{"compound": "monoclinic PtIr3Ge2Si2", "space_group": "No. 6", "method": "MACE-MPA-0 (machine-learned potential)", "E_f [eV per atom]": -0.53}
{"compound": "tetragonal Zr3CN2", "space_group": "No. 139", "system": "substitutional Cl impurity at the N site, 1 of 10 replaced", "method": "GGA-PBE", "remark": "doubtful: it includes the strain energy of another functional's geometry", "substitution energy E_sub [eV]": 3.22}
{"compound": "NbWS4", "space_group": "Cm", "method": "optB86b-vdW", "density of states within about 0.2 eV of the Fermi energy [states/eV per atom]": 0.455}
{"compound": "orthorhombic silver copper sulfide (AgCuS)", "space_group": "No. 63", "expt.": "volume 18.00 Å³/atom (diffraction)", "method": "LDA", "average volume per atom [Å³/atom]": 17.2}
{"compound": "theta-Al2O3", "space_group": "C2/m", "system": "(100) surface, 17.4 Å film", "expt.": "Al2O3 (phase not stated): mean surface energy 0.905 J/m² (polycrystal)", "method": "LDA", "remark": "doubtful: it includes the strain energy of another functional's geometry", "surface energy γ [J/m2]": 0.97}
{"compound": "rhombohedral yttrium orthoaluminate (YAlO3)", "space_group": "No. 155", "system": "neutral Y-on-Al antisite, 40-atom simulation cell", "method": "GGA-PBEsol", "average outward breathing displacement of the defect's nearest neighbours [Å]": 0.204, "maximum change in position of a host atom [Å]": 0.332}
{"compound": "B2 RuTi", "space_group": "Pm-3m", "system": "(110) surface, 6.5 Å film", "method": "revPBE", "remark": "doubtful: it includes the strain energy of another functional's geometry", "surface energy γ [J/m2]": 2.48}
{"compound": "BiSb3Te6", "space_group": "Pm", "method": "PET-OMat-S+D3(BJ) (machine-learned potential)", "lowest Γ-point phonon frequency excluding acoustic modes (imaginary reported as negative) [cm-1]": 36.57}
{"compound": "silver (Ag)", "system": "(111)-oriented surface, 7.2 Å slab", "expt.": "Ag (Fm-3m): mean surface energy 1.14 J/m² (crystal-vapour)", "method": "SCC-DFTB (tight binding)", "surface energy γ [J/m2]": 1.11}
{"compound": "monoclinic P2SeS2", "space_group": "No. 8", "method": "r2SCAN+D4", "E_f [eV per atom]": -0.04}
{"compound": "Mg2HfZrO6", "space_group": "R3", "method": "GGA-PBE", "K0 [GPa]": 147}
{"compound": "otavite (CdCO3)", "space_group": "R-3c", "method": "PBE+D3(BJ)", "calculated E_gap [eV]": 2.89}